compound & symmetry & case & method & remark & result & experiment \\
\hline
Mg2Nb2O7 & C2/m & - & HSE06+BSE & - & median of the optical transition energies 8.494 eV & - \\
Si9C7 & P3m1 & constrained to the Ge9C7 lattice & DFT (LDA) & doubtful: a control may not isolate what it is meant to, or may not be quite as described & D(E) averaged from about 0.4 eV below to about 0.4 eV above E_F 0.176 states/eV per atom & - \\
eta-AuSn4 & Ccce & initial space group Aea2 & LAK & doubtful: it includes the strain energy of another functional's geometry & ΔH_f 0.22 eV/atom & AuSn4 (η, PtSn4 type, Aea2): formation enthalpy = -39.5 kJ/mol \\
Na4CdAs2 & R-3m & - & hybrid DFT (HSE06) & - & calculated bandgap 1.04 eV & - \\
Ti2Ag3 & I4/mmm & - & DFT (r2SCAN) & - & mean atomic volume 17.2 Å^3/atom & - \\
Te2I & C2/m & sheared by +6.75% between the [001] and [010] axes & LC-ωPBE & - & calculated bandgap 5.37 eV & unstrained Te2I (phase not stated): band gap = 0.69 eV (single crystal, thermal gap from conductivity, electrical conductivity vs temperature) \\
FeTeCl7 & P1 & at a pressure of 8 GPa & r2SCAN+D3(BJ) & - & a-axis length 5.860 angstrom; lattice parameter b 7.639 angstrom; c 8.948 angstrom; calculated density 3.699 g/cc; average nearest-neighbor distance 2.221 angstrom; shortest Cl–X distance (X in the first shell) 2.100 angstrom & FeTeCl7 (P1): a = 6.539, b = 8.388, c = 9.966 Å (X-ray diffraction, on the paper's own axes) \\
PbCa2CuSi2O8 & P-3m1 & - & LDA+U & - & D(E) averaged from about 0.4 eV below to about 0.4 eV above E_F 0.174 states/eV per atom; spin polarization around the Fermi energy -100 %; highest spin magnetic moment among all atomic sites 0.688 μ_B & - \\
PbZn2Se2Te & P3m1 & - & SCAN & doubtful: it includes the strain energy of another functional's geometry & ΔH_f -0.48 eV/atom & - \\
C4H10Te & P1 & - & PET-OMat-S+D3(BJ) (machine-learned potential) & - & mean atomic volume 9.8 Å^3/atom & - \\
TiNi4Al5 & P4/mmm & - & DFT (r2SCAN) & - & mean atomic volume 12.6 Å^3/atom & - \\
Pb4Cd2Te5Se & C2/m & -3% equibiaxial strain in (001) & DFT (r2SCAN) & - & mean atomic volume 30.9 Å^3/atom & - \\
Y3CuS6 & P-1 & - & DFT (r2SCAN) & - & compression modulus 67 GPa & - \\
PdCu2Li2 & R-3m & - & PET-OMat-S (machine-learned potential) & - & ΔH_f -0.21 eV/atom & - \\
InGa4PAs4 & R3m & - & DFT-PBEsol & - & mean atomic volume 23.2 Å^3/atom & - \\
Ca2Au5Al2 & P4/mmm & - & PET-OMAD-S (machine-learned potential) & - & modulus of rigidity (Hill average) 9.66 GPa; Young's modulus E in the Hill approximation 27.88 GPa; C11 97.11 GPa; C12 60.66 GPa; C13 79.57 GPa; C33 107.2 GPa & - \\
Bi2Te3 & R-3c & - & DFT-PBEsol & - & effective mass of electrons 0.13 m₀ & Bi2Te3 (tetradymite, R-3m): electron mass = 0.58 m_e (density-of-states) \\
Co3Al4 & I4/mmm & - & DFT (r2SCAN) & doubtful & mean atomic volume 12.6 Å^3/atom & - \\
In2SnTe & Pmn2_1 & - & DFT-PBEsol & - & D(E) averaged from about 0.2 eV below to about 0.2 eV above E_F 0.096 states/eV per atom & - \\
TaW3Se8 & P-6m2 & ε_biax = +1.6% in the (0001) plane, all other strains zero & r2SCAN+rVV10 & - & calculated bandgap 0.00 eV & - \\
Y6Ga3O2 & I4/mmm & - & rMS-RPBEl & - & mean atomic volume 22.7 Å^3/atom & - \\
BeCu2SiS4 & Ama2 & - & DFT (r2SCAN) & - & ΔH_f -0.72 eV/atom & - \\
LiLuO2 & I4_1/amd & - & AM05 & - & mean atomic volume 11.8 Å^3/atom & - \\
CdS2O7 & P-1 & - & DFT-PBEsol & - & effective mass of electrons 0.61 m₀ & - \\
Hf3Zr2In3 & Immm & - & SOGGA & - & D(E) averaged from about 0.2 eV below to about 0.2 eV above E_F 0.797 states/eV per atom & - \\
Pb2Sn2S3Te & Pmm2 & - & PET-OMat-S (machine-learned potential) & - & mean atomic volume 28.5 Å^3/atom & - \\
Ca5Bi2O2 & P4/mmm & +1.2% biaxial strain in the (001) plane & DFT-PBEsol & - & calculated bandgap 0.73 eV & - \\
monoclinic Ga2Se3 & - & +1% axial strain in the [010] direction & DFT (r2SCAN) & - & strain energy 0.319 meV atom⁻¹; uniaxial stress (+ tensile, − compressive) 0.476 GPa & - \\
Cr3GaC2 & P6_3/mmc & -0.5% axial strain in the [11-20] direction & PET-OMat-S (machine-learned potential) & - & mean atomic volume 10.3 Å^3/atom & - \\
rutile-type RuO2 & - & - & TPSS & - & D(E) averaged from about 0.2 eV below to about 0.2 eV above E_F 0.536 states/eV per atom & - \\
Mg2CdCl6 & C2/m & - & rev-vdW-DF2 & - & reciprocal of the direction-averaged inverse hole effective mass 2.524 m₀ & - \\
BaNiIrSi2 & I-4m2 & - & DFT (r2SCAN) & - & D(E) averaged from about 0.2 eV below to about 0.2 eV above E_F 0.508 states/eV per atom & - \\